DFT results

Q: What does PBEsol give for MgZnSSe (P3m1)?
A: The lattice parameter along the a axis is 4.002 Å, the unit-cell edge length c is 6.499 Å, the ρ_calc is 3.697 g/cm^3, the mean nearest-neighbour (NN) spacing is 2.384 Å, the shortest center-to-vertex distance in the Se coordination polyhedron is 2.454 Å and the maximum first-shell Se–neighbour separation r_max is 2.590 Å.

Experimentally, Nb6C5 (C2/m) has a = 5.447, b = 9.435, c = 5.447 Å (diffraction, on the paper's own axes).
Task: estimate the PBEsol result for monoclinic Nb6C5 (C2/m) (+2.4% biaxial strain in the (001) plane).
Answer: lattice parameter along the a axis 5.572 Å, unit-cell edge length b 9.628 Å, unit-cell edge length c 5.371 Å, ρ_calc 7.593 g/cm^3, mean nearest-neighbour (NN) spacing 2.140 Å and shortest center-to-vertex distance in the C coordination polyhedron 2.101 Å

In experiments on HfN (Fm-3m), a = 4.527 Å (powder X-ray diffraction) and the density is 13.84 g/cm³ (fcc, theoretical density).
Q: What does PBEsol give for rock-salt HfN (Fm-3m)?
A: The lattice parameter along the a axis is 4.502 Å, the ρ_calc is 14.02 g/cm^3 and the mean nearest-neighbour (NN) spacing is 2.251 Å.

Task: estimate the PBE+D3(BJ) result for monoclinic SnMoTe4 (P21/m) (at 4 GPa).
Answer: lattice parameter along the a axis 6.328 Å, ρ_calc 8.113 g/cm^3 and maximum first-shell Sn–neighbour separation r_max 3.227 Å

Task: estimate the rev-vdW-DF2 result for trigonal SnTiTe4 (P-3m1) (at 1.5 GPa).
Answer: lattice parameter along the a axis 3.927 Å, unit-cell edge length c 12.70 Å, ρ_calc 6.628 g/cm^3, mean nearest-neighbour (NN) spacing 2.862 Å, shortest center-to-vertex distance in the Te coordination polyhedron 2.791 Å and maximum first-shell Te–neighbour separation r_max 2.932 Å

Q: What does PBE give for orthorhombic Er3Co6Sn5 (Immm)?
A: The lattice parameter along the a axis is 4.296 Å, the unit-cell edge length b is 9.627 Å and the unit-cell edge length c is 12.31 Å.

Q: What does r2SCAN give for trigonal SnGeSi (P3m1)?
A: The lattice parameter along the a axis is 4.171 Å, the unit-cell edge length c is 10.25 Å, the ρ_calc is 4.719 g/cm^3, the mean nearest-neighbour (NN) spacing is 2.528 Å, the shortest center-to-vertex distance in the Ge coordination polyhedron is 2.458 Å and the maximum first-shell Ge–neighbour separation r_max is 2.592 Å.

Task: estimate the PBEsol result for tetragonal TiNiSi2 (P4/mmm) (+3% biaxial strain in the (001) plane).
Answer: lattice parameter along the a axis 3.888 Å, unit-cell edge length c 3.412 Å, ρ_calc 5.238 g/cm^3, mean nearest-neighbour (NN) spacing 2.587 Å, shortest center-to-vertex distance in the Ti coordination polyhedron 2.587 Å and maximum first-shell Ti–neighbour separation r_max 2.749 Å

Task: estimate the PBEsol result for Ru4GeSi3 (R3) (+0.5% biaxial strain in the (0001) plane).
Answer: lattice parameter along the a axis 6.692 Å, unit-cell edge length c 8.232 Å, ρ_calc 8.756 g/cm^3, mean nearest-neighbour (NN) spacing 2.401 Å, shortest center-to-vertex distance in the Si coordination polyhedron 2.395 Å and maximum first-shell Si–neighbour separation r_max 2.963 Å

Q: What does PBEsol give for rhombohedral Sn3SiO8 (R-3) (+1% biaxial strain in the (0001) plane)?
A: The lattice parameter along the a axis is 6.976 Å, the unit-cell edge length c is 8.773 Å, the ρ_calc is 6.900 g/cm^3, the mean nearest-neighbour (NN) spacing is 1.919 Å, the shortest center-to-vertex distance in the Si coordination polyhedron is 1.844 Å and the maximum first-shell Si–neighbour separation r_max is 1.844 Å.

Task: estimate the PBE result for monoclinic InGa7PAs7 (Cm).
Answer: lattice parameter along the a axis 27.74 Å, unit-cell edge length b 4.070 Å, unit-cell edge length c 7.051 Å, ρ_calc 4.996 g/cm^3, mean nearest-neighbour (NN) spacing 2.471 Å and angle between the a and c axes of the conventional cell 104.7 °

Task: estimate the PBE result for monoclinic V2TaNbO8 (C2/m).
Answer: lattice parameter along the a axis 9.442 Å, unit-cell edge length b 6.042 Å, unit-cell edge length c 4.720 Å, ρ_calc 6.213 g/cm^3, mean nearest-neighbour (NN) spacing 2.002 Å and angle between the a and c axes of the conventional cell 90.98 °

Q: What does r2SCAN give for orthorhombic GeSc2SeTe3 (Imm2) (at 1.5 GPa)?
A: The lattice parameter along the a axis is 5.734 Å, the unit-cell edge length b is 5.761 Å, the unit-cell edge length c is 11.52 Å, the ρ_calc is 5.446 g/cm^3, the mean nearest-neighbour (NN) spacing is 2.803 Å and the shortest center-to-vertex distance in the Se coordination polyhedron is 2.678 Å.

Task: estimate the rev-vdW-DF2 result for monoclinic WMoO6 (Pm) (+2% biaxial strain in the (001) plane).
Answer: lattice parameter along the a axis 3.919 Å, unit-cell edge length b 3.814 Å, unit-cell edge length c 7.101 Å, ρ_calc 6.062 g/cm^3, mean nearest-neighbour (NN) spacing 1.792 Å and shortest center-to-vertex distance in the Mo coordination polyhedron 1.679 Å

Q: What does PBE give for ScTaO4 (Cmmm) (-2.4% biaxial strain in the (001) plane)?
A: The lattice parameter along the a axis is 6.559 Å, the unit-cell edge length b is 6.774 Å, the unit-cell edge length c is 3.184 Å, the ρ_calc is 6.806 g/cm^3, the mean nearest-neighbour (NN) spacing is 1.996 Å and the shortest center-to-vertex distance in the O coordination polyhedron is 1.944 Å.

Q: What does PBEsol give for tetragonal lead zirconate titanate 50/50 (P4mm)?
A: The lattice parameter along the a axis is 5.634 Å, the unit-cell edge length c is 4.264 Å, the ρ_calc is 7.968 g/cm^3, the mean nearest-neighbour (NN) spacing is 2.038 Å, the shortest center-to-vertex distance in the Ti coordination polyhedron is 1.759 Å and the maximum first-shell Ti–neighbour separation r_max is 1.964 Å.

Q: What does PBE give for Ba3Ti2PbO9 (Amm2) (at 4 GPa)?
A: The lattice parameter along the a axis is 4.110 Å, the unit-cell edge length b is 17.32 Å, the unit-cell edge length c is 5.767 Å, the ρ_calc is 6.949 g/cm^3, the mean nearest-neighbour (NN) spacing is 2.149 Å and the shortest center-to-vertex distance in the Pb coordination polyhedron is 2.055 Å.

Q: What does PBE give for trigonal Sc2GaN3 (P-3m1) (-1.5% biaxial strain in the (0001) plane)?
A: The lattice parameter along the a axis is 3.113 Å, the unit-cell edge length c is 7.638 Å, the ρ_calc is 5.222 g/cm^3, the mean nearest-neighbour (NN) spacing is 2.192 Å, the shortest center-to-vertex distance in the Sc coordination polyhedron is 2.214 Å and the maximum first-shell Sc–neighbour separation r_max is 2.232 Å.

Q: What does PBE give for příbramite (CuSbSe2) (Pnma) (-2% biaxial strain in the (010) plane)?
A: The lattice parameter along the a axis is 6.336 Å, the unit-cell edge length b is 4.105 Å, the unit-cell edge length c is 14.73 Å, the ρ_calc is 5.952 g/cm^3, the mean nearest-neighbour (NN) spacing is 2.466 Å and the shortest center-to-vertex distance in the Cu coordination polyhedron is 2.400 Å.

Q: What does PBEsol give for rhombohedral LiAgTa2O6 (R3) (-1% biaxial strain in the (0001) plane)?
A: The lattice parameter along the a axis is 5.291 Å, the unit-cell edge length c is 13.97 Å, the ρ_calc is 8.426 g/cm^3, the mean nearest-neighbour (NN) spacing is 1.990 Å, the shortest center-to-vertex distance in the Ta coordination polyhedron is 1.938 Å and the maximum first-shell Ta–neighbour separation r_max is 2.047 Å.

In experiments on LaTaO4 (monoclinic P21/c), a = 7.701, b = 5.561 Å (ceramic, powder XRD, on the paper's own axes).
Q: What does r2SCAN give for monoclinic LaTaO4 (P21/c) (-0.5% uniaxial strain along [010])?
A: The lattice parameter along the a axis is 7.687 Å, the unit-cell edge length b is 5.548 Å, the unit-cell edge length c is 7.830 Å, the ρ_calc is 7.783 g/cm^3, the mean nearest-neighbour (NN) spacing is 2.031 Å and the shortest center-to-vertex distance in the O coordination polyhedron is 1.922 Å.

As measured, ZrO2 (Fm-3m) has a = 5.09 Å (cubic fluorite, extrapolated to 0 K) and a density of 5.89 g/cm³ (cubic, single crystal, synthetic gem cubic zirconia).
Task: estimate the PBEsol result for cubic ZrO2 (Fm-3m).
Answer: lattice parameter along the a axis 5.054 Å, ρ_calc 6.342 g/cm^3, mean nearest-neighbour (NN) spacing 2.188 Å and shortest Zr nearest-neighbor distance 2.188 Å

Task: estimate the PBEsol result for monoclinic In3Cu5O4 (Pm).
Answer: lattice parameter along the a axis 5.187 Å, unit-cell edge length b 6.622 Å, unit-cell edge length c 5.689 Å, ρ_calc 6.599 g/cm^3, mean nearest-neighbour (NN) spacing 1.947 Å and angle between the a and c axes of the conventional cell 110.8 °

Q: What does PBE+U give for trigonal K3Ni2Nb3O12 (P31m)?
A: The lattice parameter along the a axis is 9.615 Å and the unit-cell edge length c is 4.048 Å.

Q: What does PBEsol give for trigonal Pd3AuSn2 (P-3m1) (+1% uniaxial strain along [1-100])?
A: The lattice parameter along the a axis is 4.573 Å, the unit-cell edge length c is 5.689 Å, the ρ_calc is 12.25 g/cm^3, the mean nearest-neighbour (NN) spacing is 2.720 Å, the shortest center-to-vertex distance in the Sn coordination polyhedron is 2.658 Å and the maximum first-shell Sn–neighbour separation r_max is 3.139 Å.

Task: estimate the PBEsol result for hexagonal ScMoAs2 (P-6m2) (at 7.5 GPa).
Answer: lattice parameter along the a axis 3.606 Å, unit-cell edge length c 12.13 Å, ρ_calc 7.066 g/cm^3, mean nearest-neighbour (NN) spacing 2.544 Å and mean distance d_avg of the 6 nearest atoms from the Mo site 2.535 Å

Q: What does PBE give for rhombohedral In5GaAlN7 (R3m) (+1.2% biaxial strain in the (0001) plane)?
A: The lattice parameter along the a axis is 3.493 Å, the unit-cell edge length c is 59.24 Å, the ρ_calc is 6.119 g/cm^3, the mean nearest-neighbour (NN) spacing is 2.081 Å, the shortest center-to-vertex distance in the Al coordination polyhedron is 1.878 Å and the maximum first-shell Al–neighbour separation r_max is 2.082 Å.

Q: What does PBEsol give for orthorhombic W4Mo3 (Fmmm)?
A: The lattice parameter along the a axis is 3.145 Å, the unit-cell edge length b is 4.459 Å, the unit-cell edge length c is 31.08 Å, the ρ_calc is 15.59 g/cm^3, the mean nearest-neighbour (NN) spacing is 2.719 Å and the shortest center-to-vertex distance in the Mo coordination polyhedron is 2.717 Å.

Task: estimate the r2SCAN result for orthorhombic Zn5Se3Te2 (Imm2) (+1% uniaxial strain along [001]).
Answer: lattice parameter along the a axis 4.126 Å, unit-cell edge length b 20.63 Å, unit-cell edge length c 5.878 Å, ρ_calc 5.437 g/cm^3, mean nearest-neighbour (NN) spacing 2.491 Å and shortest center-to-vertex distance in the Zn coordination polyhedron 2.454 Å

Task: estimate the PBE result for CdZn4Se5 (I-4m2) (+0.8% uniaxial strain along [110]).
Answer: lattice parameter along the a axis 4.122 Å, unit-cell edge length c 29.20 Å, ρ_calc 5.147 g/cm^3, mean nearest-neighbour (NN) spacing 2.510 Å, shortest center-to-vertex distance in the Cd coordination polyhedron 2.660 Å and maximum first-shell Cd–neighbour separation r_max 2.660 Å

Task: estimate the PBE+U result for monoclinic CsNiSnO4 (P21).
Answer: lattice parameter along the a axis 5.731 Å, unit-cell edge length b 9.866 Å, unit-cell edge length c 5.736 Å and angle between the a and c axes of the conventional cell 119.9 °

Q: What does PBEsol give for cubic TiGe2TaO6 (Fm-3m) (at 4 GPa)?
A: The lattice parameter along the a axis is 7.783 Å, the ρ_calc is 6.623 g/cm^3, the mean nearest-neighbour (NN) spacing is 2.097 Å, the shortest center-to-vertex distance in the Ta coordination polyhedron is 1.963 Å, the maximum first-shell Ta–neighbour separation r_max is 1.963 Å and the relative volume variation is -1.889 %.